Calculated properties

Formula, Space group, System, Method, Remark, Result, expt.
ordered Ga0.5Al0.5As, Cm, -1.6% uniaxial deformation along [100], DFT (PBEsol), -, average volume per atom 22.8 Å^3/atom, -
In4Al2N3As3, Pmm2, under biaxial strain of -2% in the (001) plane, DFT (PBEsol), -, lattice constant a 3.553 Å; unit cell dimension b 3.837 Å; unit-cell parameter c 16.64 Å; mass density 5.710 g/cm³; mean NN distance 2.219 Å; minimum first-shell distance around As 2.417 Å, -
low quartz (silicon(IV) oxide), -, under biaxial strain of -1% in the (0001) plane, hybrid DFT (HSE06), -, computed minimum direct band gap 7.765 eV, "unstrained SiO2 (P42/mnm): optical gap = 8.75 eV (single crystal, 290 K, optical absorption threshold)"
CaH2O2, P-3m1, "+4.5% biaxial strain in the (0001) plane, other dimensions held", PBE+D3(BJ), without LO-TO splitting, top zone-centre optical mode 3712 cm⁻¹, "unstrained CaH2O2 (portlandite, P-3m1): highest zone-centre phonon = 3637 cm⁻¹ (powder, FTIR)"
HfTi6N7 (hafnium titanium nitride), I4/mmm, "+2% (001) biaxial strain, out-of-plane dimension fixed", DFT (PBEsol), -, "density of states N(E) averaged over approximately E_F ± 0.4 eV 0.425 states/eV per atom; strain energy 16.74 meV/atom; average in-plane normal stress (+ tensile, − compressive) 13.20 GPa", -
LiAuO (lithium gold oxide), Fddd, -1.5% uniaxial deformation along [100], optB88-vdW, doubtful: it relaxed to a cell whose proportions differ from the given one's by over 8%, average volume per atom 13.0 Å^3/atom, -
Al4PAsSb2, P3m1, -, DFT (r2SCAN), -, frequency of the lowest Γ-point optical mode (negative values denote imaginary frequencies) 45.60 cm⁻¹, -
In3AlPAs3, P3m1, -, PBE+D3, -, frequency of the lowest Γ-point optical mode (negative values denote imaginary frequencies) 33.90 cm⁻¹, -
SrZrO2Te, P4/mmm, -, DFT-LDA, -, average volume per atom 20.2 Å^3/atom, -
In2GaSb3 (indium gallium antimonide), Imm2, -, DFT (PBEsol), -, formation enthalpy -0.08 eV per atom, -
BaSrZr2O6 (barium strontium zirconium oxide), P4/mmm, under biaxial strain of +3.6% in the (001) plane, DFT (r2SCAN), doubtful, hole effective mass m_h* harmonically averaged over directions 1.355 m₀, -
Cs4CdNi3F12 (cesium cadmium nickel fluoride), R-3m, under biaxial strain of +1.2% in the (0001) plane, DFT (r2SCAN), -, "maximum atom-resolved spin moment 1.749 μB; strain energy 1.012 meV/atom; average in-plane normal stress (+ tensile, − compressive) 1.091 GPa", -
FeNiCl4 (iron nickel chloride), C2/m, +0.8% uniaxial deformation along [010], rev-vdW-DF2, -, average volume per atom 20.1 Å^3/atom, -
Cd3Be3S5Se, P3m1, -, DFT (PBEsol), -, average volume per atom 19.7 Å^3/atom, -
Ta3VO10 (tantalum vanadium oxide), P4mm, -, DFT (PBEsol), -, average volume per atom 17.9 Å^3/atom, -
HfZrSn2O8, P-4m2, -, HSEsol, -, computed bandgap 4.76 eV, -